Simulation summary

## cubic Co₄HfSc (space group F-43m), neutral Hf vacancy defect (Vac_Hf), periodic cell with 24 atoms
HSE12s results
density of states within about 0.4 eV of the Fermi level: 0.405 states/eV per atom
spin polarisation near the Fermi level: 5.17 %
net spin moment of the cell: 23.46 μB
largest spin moment on one atom: 2.229 μB

## In4GaAlSb6 (space group Pmm2), Cd substituting for In (site 2 of 4), 1 in 8
r2SCAN+rVV10 results
density of states within about 0.4 eV of the Fermi level: 0.386 states/eV per atom

## tetrataenite (FeNi), Pd replacing Fe (Pd_Fe), x_Pd = 25%
PBEsol results
density of states within about 0.4 eV of the Fermi level: 0.859 states/eV per atom
spin polarisation near the Fermi level: -58.07 %
net spin moment of the cell: 11.18 μB
largest spin moment on one atom: 2.791 μB

## Ti2Ir (space group I4/mmm), neutral Ir vacancy, 27-atom cell
LDA results
density of states within about 0.4 eV of the Fermi level: 0.718 states/eV per atom

## Zr3IrN (space group Cmcm)
HSE06 results
density of states within about 0.4 eV of the Fermi level: 0.398 states/eV per atom

## L12 Co₃Ta
HISS results
density of states within about 0.4 eV of the Fermi level: 0.340 states/eV per atom

## tetragonal Nb₁₄WZn (space group P4/mmm), neutral W on the Nb site (W_Nb) (site 2 of 5), periodic cell with 32 atoms
HSE06 results
density of states within about 0.4 eV of the Fermi level: 0.851 states/eV per atom

## monoclinic ordered Sn₀.₁₂₅Ge₀.₈₁₂₅Si₀.₀₆₂₅ (space group Cm), neutral native Ge interstitial (Geᵢ), periodic cell with 32 atoms
r2SCAN results
density of states within about 0.4 eV of the Fermi level: 0.119 states/eV per atom

## rhombohedral CuGePSe (space group R3m), As replacing Se (As_Se), 1 out of 13
r2SCAN results
density of states within about 0.4 eV of the Fermi level: 0.196 states/eV per atom

## cubic Ir₇Ni (space group Fm-3m)
r2SCAN results
density of states within about 0.4 eV of the Fermi level: 0.857 states/eV per atom
spin polarisation near the Fermi level: -10.64 %
largest spin moment on one atom: 1.145 μB

## rhombohedral Mo₃V₂ (space group R-3m), neutral Mo vacancy defect (Va_Mo) (next to 4 Mo and 4 V), periodic cell with 35 atoms
r2SCAN results
density of states within about 0.4 eV of the Fermi level: 0.738 states/eV per atom

## tetragonal GeLaRuSi₂ (space group I4mm), Sr replacing La (Sr_La), 1 out of 9
SOGGA results
density of states within about 0.4 eV of the Fermi level: 0.385 states/eV per atom

## tetragonal MgPd₃Sc₂ (space group P4/mmm), neutral Pd vacancy defect (Vac_Pd) (next to 4 Mg, 6 Pd and 4 Sc), periodic cell with 24 atoms
r2SCAN+rVV10 results
density of states within about 0.4 eV of the Fermi level: 0.527 states/eV per atom

## monoclinic OSc₃Zr (space group Cm), neutral Sc vacancy defect (Vac_Sc) (site 2 of 4), periodic cell with 30 atoms
HSEsol results
density of states within about 0.4 eV of the Fermi level: 0.702 states/eV per atom

## tetragonal RuTa₆V (space group I4/mmm)
r2SCAN+rVV10 results
density of states within about 0.4 eV of the Fermi level: 0.932 states/eV per atom

## L10 NiPt
r2SCAN results
density of states within about 0.4 eV of the Fermi level: 1.043 states/eV per atom
spin polarisation near the Fermi level: -56.33 %
largest spin moment on one atom: 0.906 μB
experimental value: Ni0.5Pt0.5 (alloy, Fm-3m): ordered moment = 0.28 μB (for Ni, magnetic diffuse neutron scattering)

## hexagonal LaSc₆Y (space group P-6m2), neutral La on the Sc site (La_Sc) (site 2 of 2), periodic cell with 24 atoms
r2SCAN results
density of states within about 0.4 eV of the Fermi level: 1.542 states/eV per atom

## TaPt6Ga (space group P4/mmm), Hf substituting for Ta, 1 in 4
HSE06 results
density of states within about 0.4 eV of the Fermi level: 0.243 states/eV per atom

## hexagonal Co₅Cu₂Ru (space group P-6m2)
LDA results
density of states within about 0.4 eV of the Fermi level: 1.128 states/eV per atom
spin polarisation near the Fermi level: -22.88 %
largest spin moment on one atom: 1.517 μB

## tetragonal CuRhScSi₂ (space group I-4m2), neutral Si on the Cu site (Si_Cu), periodic cell with 25 atoms
r2SCAN results
density of states within about 0.4 eV of the Fermi level: 0.468 states/eV per atom

## tetragonal ordered Ba₀.₅Sr₀.₅La₄Mg (space group I4/mmm)
HSE06 results
density of states within about 0.4 eV of the Fermi level: 1.106 states/eV per atom

## monoclinic Al₄Cu₅Ni (space group Cm)
PBEsol results
density of states within about 0.4 eV of the Fermi level: 0.317 states/eV per atom

## 1T-niobium disulfide, Zn replacing Nb (Zn_Nb), x_Zn = 11.1%
rVV10 results
density of states within about 0.4 eV of the Fermi level: 0.472 states/eV per atom

## tetragonal Co₄Ti₃V (space group P4/mmm)
v2-sregTM results
density of states within about 0.4 eV of the Fermi level: 0.760 states/eV per atom
spin polarisation near the Fermi level: 63.25 %
largest spin moment on one atom: 1.227 μB

## Ir2RhAl3 (space group P4/mmm), neutral Rh vacancy, 24-atom cell
PBEsol results
density of states within about 0.4 eV of the Fermi level: 0.245 states/eV per atom

## tetragonal CaGePd₂Si (space group P4/nmm)
SG4 results
density of states within about 0.4 eV of the Fermi level: 0.510 states/eV per atom

## Ru2NiAgAl6 (space group Amm2), neutral Ru vacancy (next to 9 Al, 1 Ni and 4 Ru), 30-atom cell
HSE06 results
density of states within about 0.4 eV of the Fermi level: 0.202 states/eV per atom

## monoclinic CaMg₈Pd₄ (space group C2/m), Cu replacing Pd (Cu_Pd), 1 out of 8
PBEsol results
density of states within about 0.4 eV of the Fermi level: 0.432 states/eV per atom

## cubic FeIr₃ (space group Pm-3m)
HSE06 results
density of states within about 0.4 eV of the Fermi level: 0.605 states/eV per atom
spin polarisation near the Fermi level: 17.81 %
largest spin moment on one atom: 3.532 μB

## monoclinic NbS₃SeW (space group P2₁/m)
HSE06+D3(BJ) results
density of states within about 0.4 eV of the Fermi level: 0.298 states/eV per atom

## hexagonal RhRu₇ (space group P-6m2)
PBEsol results
density of states within about 0.4 eV of the Fermi level: 0.856 states/eV per atom

## orthorhombic Sc₅Si₂Te₂ (space group Cmce)
PBEsol results
density of states within about 0.4 eV of the Fermi level: 0.824 states/eV per atom
shear modulus (Hill average): 51.02 GPa
Young's modulus (Hill average): 127.0 GPa
Poisson's ratio (Hill average): 0.245
longitudinal speed of sound in a polycrystal: 5.605 km/s
transverse speed of sound in a polycrystal: 3.258 km/s